Calculated properties

rhombohedral RbTiTe$_{2}$ (R$\bar{3}$m) / r2SCAN+rVV10 / mean atomic volume 31 A^3/atom
triclinic BaAu$_{2}$NbS$_{4}$ (P$\bar{1}$) / DFT-r2SCAN / mean atomic volume 26 A^3/atom
rhombohedral ScTiMn$_{4}$ (10$\bar{1}$4) (R3m) / DFT-r2SCAN / surface energy γ 1.8 J/m2
orthorhombic Y$_{2}$CoTi$_{2}$N$_{5}$ (Immm) / DFT-r2SCAN / theoretical density 5.63 g/cm³ / crystal binding energy relative to isolated atoms 6.13 eV per atom / density of states at the Fermi level 0.127 per eV per atom
orthorhombic TiO$_{2}$ (Pnma) / DFT-r2SCAN / high-frequency dielectric constant ε$_{∞}$ (r2SCAN) 4.02 [experimental value: TiO2 (rutile, P42/mnm): electronic permittivity 7.37 (weighted mean over directions)]
tetragonal Mn$_{4}$SiSe$_{2}$ (I4/mmm) / DFT-r2SCAN / theoretical density 4.53 g/cm³ / decomposition energy (negative if stable) 127 meV atom⁻¹ / crystal binding energy relative to isolated atoms 3.79 eV per atom
hexagonal Zr$_{2}$Ta$_{2}$CuC$_{3}$ (P6$_{3}$/mmc) / DFT-r2SCAN / mean atomic volume 13 A^3/atom
monoclinic RuIrTeO$_{6}$ (P2$_{1}$) / r2SCAN+rVV10 / maximum atomic magnetic moment μ$_{max}$ 0.70 Bohr magnetons
monoclinic Rb$_{2}$CuPd$_{2}$S$_{4}$ (C2/m) / r2SCAN+rVV10 / theoretical density 4.47 g/cm³ / decomposition energy (negative if stable) 35 meV atom⁻¹ / crystal binding energy relative to isolated atoms 3.78 eV per atom
tetragonal Co$_{3}$Ir$_{4}$Sb (P4/mmm) / r2SCAN with spin-orbit coupling, self-consistent / self-consistent r2SCAN magnetocrystalline anisotropy constant K 3.44 MJ/m³ / E$_{MCA}$ per magnetic atom (self-consistent r2SCAN+SOC) 0.789 meV
hexagonal HfZrO$_{2}$ (P$\bar{6}$) / DFT-r2SCAN / G-modulus 132 GPa / Young's modulus 329 GPa
rhombohedral RbBaNiIrO$_{6}$ (10$\bar{1}$1) (R$\bar{3}$m) / DFT-r2SCAN / workfunction 4.2 eV
hexagonal Be$_{7}$B$_{2}$C$_{3}$ (20$\bar{2}$1) (P6$_{3}$mc) / DFT-r2SCAN (remark: may be polar) / surface energy γ 1.9 J/m2
monoclinic Zr$_{5}$GaBi (C2/m) / DFT-r2SCAN / calculated energy gap 0.0 eV
monoclinic Ba$_{2}$Al$_{2}$Se$_{5}$ (C2/c) / r2SCAN+rVV10 / net magnetic moment μ 0.0 Bohr magnetons per atom
VMn4B3 (I4/mcm), (111) surface / DFT-r2SCAN / surface energy γ 2.8 J/m2
triclinic AuTaSbS$_{5}$ (P$\bar{1}$) / r2SCAN+rVV10 / calculated energy gap 0.1 eV
trigonal La$_{3}$NiO$_{4}$ (P$\bar{3}$m1) / DFT-r2SCAN / theoretical density 6.74 g/cm³ / decomposition energy (negative if stable) 17 meV atom⁻¹ / crystal binding energy relative to isolated atoms 6.57 eV per atom / density of states at the Fermi level 0.10 per eV per atom
CuMoO4 (C2/m) / DFT-r2SCAN / mean atomic volume 12 A^3/atom [experimental value: CuMoO4 (P-1): volume 11.13 Å³/atom (diffraction)]
Sr7Sn(BO3)6 (R-3) / DFT-r2SCAN / theoretical density 4.34 g/cm³ / decomposition energy (negative if stable) -5 meV atom⁻¹ / crystal binding energy relative to isolated atoms 6.21 eV per atom
cubic Mn$_{2}$WSi (331) (Fm$\bar{3}$m), no spin / DFT-r2SCAN / surface energy γ 3.4 J/m2
MoO2Cl (Cm) / r2SCAN+rVV10 / K$_{0}$ 47 GPa
rhombohedral Fe$_{2}$NiPdAl$_{4}$ (R$\bar{3}$m) / r2SCAN+rVV10 / net magnetic moment μ 0.0 Bohr magnetons per atom
tetragonal AuInSe$_{2}$ (111) (P4$_{2}$/m) / DFT-r2SCAN / surface energy γ 0.3 J/m2
trigonal CoSb$_{2}$Te$_{5}$ (P3) / r2SCAN+rVV10 / mean atomic volume 30 A^3/atom
cubic Hf$_{5}$Au$_{4}$In$_{3}$ (P$\bar{4}$3m) / DFT-r2SCAN / formation enthalpy -0.3 eV per atom
tetragonal Fe$_{4}$Pt$_{3}$Ga (112) (I4/mmm) / DFT-r2SCAN / workfunction 4.8 eV
rhombohedral Hg$_{2}$Se (R$\bar{3}$m) / r2SCAN+rVV10 / formation enthalpy -0.1 eV per atom
trigonal Eu$_{3}$Hf$_{3}$Sb$_{4}$ (P$\bar{3}$1m) / DFT-r2SCAN (remark: the magnetic order is undecided) / maximum atomic magnetic moment μ$_{max}$ 6.89 Bohr magnetons / magnetization 0.84 T / Fermi-level spin polarization magnitude 39 % / energy gain of the FM state over the most stable alternative spin configuration 1 meV per magnetic atom
monoclinic Sn$_{2}$VO$_{4}$F (P2/m) / r2SCAN+rVV10 (remark: the magnetic order is undecided) / net magnetic moment μ 0.2 Bohr magnetons per atom
triclinic GaMo$_{3}$O$_{6}$ (P$\bar{1}$), no spin / DFT-r2SCAN / formation enthalpy -1.9 eV per atom
Ni4SiB (P4/nbm) / DFT-r2SCAN / net magnetic moment μ 0.0 Bohr magnetons per atom